Computed values

With GW (G0W0 from PBEsol), we obtain for Al2As3Ga [P3m1] (+2.4% biaxial strain parallel to (11-20)) a calculated Eg (direct) of 1.457 eV.
Calculations on Br6GeNa2Sn [R3] with PET-MAD-S 1.6 (machine-learned potential) (remark: doubtful: the cell's symmetry or starting geometry may have kept it from a lower structure) yield a softest optical mode frequency at q = 0 (negative if unstable) of -56.35 1/cm.
Calculations on AsLaRu2Si [I4mm] (at p = 2 GPa) with DFT (PBEsol) yield an electronic density of states near the Fermi level (within about 0.2 eV) of 0.446 states/eV per atom.
Calculations on OSZn2 [Cm] with DFT (PBEsol) (remark: without LO-TO splitting) yield a maximum zone-center phonon frequency (no LO-TO splitting) of 480 1/cm.
Calculations on MgLa2Al [Fm-3m] (on the lattice of MgY2Al) with SG4 (remark: without LO-TO splitting) yield a maximum zone-center phonon frequency (no LO-TO splitting) of 248 1/cm.
Calculations on CdMg2O8Pt2Zn [Imm2] with r2SCAN+D3(BJ)-ATM (remark: doubtful: it includes the strain energy of another functional's geometry) yield a ΔHf of -1.6 eV per atom.
With hybrid DFT (HSE06), we obtain for Sr4Au4AsP3 [Imm2] (remark: doubtful: it includes the strain energy of another functional's geometry) a SrAuP–SrAuAs mixing energy (Cmc21 endmembers as reference) of 1.085 meV atom⁻¹.
With DFT (LDA), we obtain for F6LiRbZn [P312] (-0.75% strain applied along the [0001] axis) a softest optical mode frequency at q = 0 (negative if unstable) of -39.14 1/cm.
Calculations on SiZn2 [Fm-3m] (-2% biaxial strain parallel to (001)) with OFR2 yield an electronic density of states near the Fermi level (within about 0.2 eV) of 0.209 states/eV per atom, an average band velocity magnitude at EF of 9.777 10⁵ m/s, a strain energy of 3.642 meV atom⁻¹ and a mean in-plane stress σ∥ (positive = tensile) of -2.118 GPa.
Calculations on CaO6SeSi [P312] with DFT (r2SCAN) (remark: without LO-TO splitting) yield a maximum zone-center phonon frequency (no LO-TO splitting) of 789 1/cm.
Calculations on FrI2K [R-3m] (-3% biaxial strain parallel to (0001)) with DFT (r2SCAN) yield a cell volume per atom of 51 A^3/atom.
With DFT (PBEsol), we obtain for As3CdGeIn2Sb [Cm] (-0.75% strain applied along the [010] axis) a strain energy of 0.333 meV atom⁻¹ and a uniaxial normal stress (compression negative) of -0.479 GPa.
Calculations on Hf3O8Sn [P-43m] with DFT (LDA) yield a ΔHf of -3.4 eV per atom.
With DFT (r2SCAN), we obtain for fluorite-type silica a cell volume per atom of 8 A^3/atom. In the lab, SiO2 (P3221) shows a volume of 12.55 Å³/atom (diffraction).
With PBEsol+D3(BJ), we obtain for BiBr6CsLi2 [R-3] (+1% biaxial strain parallel to (10-10)) a calculated bandgap energy of 3.3 eV.
With DFT (LDA), we obtain for BeCdO2 [I-42d] (at p = 12 GPa) a mean clamped-ion dielectric constant of 4.658, a mean long-wavelength refractive index of 2.158 and an extraordinary minus ordinary refractive index of 0.002.
With DFT (PBEsol), we obtain for chalcopyrite silver aluminum sulfide [I-42d] (-1.2% biaxial strain parallel to (001)) a calculated bandgap energy of 1.8 eV. When AgAlS2 (I-42d) is measured, the band gap is 3.19 eV (the energy of the direct band-edge exciton, at 300 K, by thermoreflectance spectroscopy, on a single crystal).
With DFT (PBEsol), we obtain for Ag2GaSiSr [I4mm] a ρλ figure of merit for basal-plane transport of 16.40 10⁻¹⁶ Ω m², a c-axis resistivity–mean free path product of 10.26 10⁻¹⁶ Ω m², a νH of 0.302, a polycrystalline longitudinal sound velocity of 4.270 km s⁻¹, a transverse wave speed cT in a polycrystalline solid of 2.276 km s⁻¹ and a Debye temperature derived from elastic moduli of 277.3 K.
With DFT (r2SCAN), we obtain for Br2ITl3 [Immm] a ΔHf of -1.0 eV per atom.
Calculations on Rb3VO4 [P-43m] with DFT (r2SCAN) (remark: doubtful) yield a directionally averaged hole effective mass (harmonic mean) of 2.539 m0.
With optB88-vdW, we obtain for RuCo5 [P-62m] a calculated bandgap energy of 0.0 eV.
With DFT (r2SCAN), we obtain for As2SSe2 [R-3m] an effective mass of electrons of 0.15 m0.
Calculations on ZnIn2Se4 (zinc indium selenide) [P-42m] (+1% biaxial strain parallel to (001)) with hybrid DFT (HSE06) yield a cell length a of 5.866 Å, a c of 5.671 Å, a crystallographic density Dx of 5.199 g/cm^3, a ⟨dNN⟩ of 2.525 Å, a minimum first-shell distance around In of 2.609 Å and a maximum first-shell In–neighbour separation r_max of 2.609 Å. In experiments on unstrained ZnIn2Se4 (tetragonal, I-4), the density is 5.36 g/cm³ (directly measured, not X-ray).
Calculations on Si2N2O [Cmc21] with SevenNet-0 (machine-learned potential) yield a cell volume per atom of 12 A^3/atom. In experiments on it, the volume is 11.81 Å³/atom (diffraction).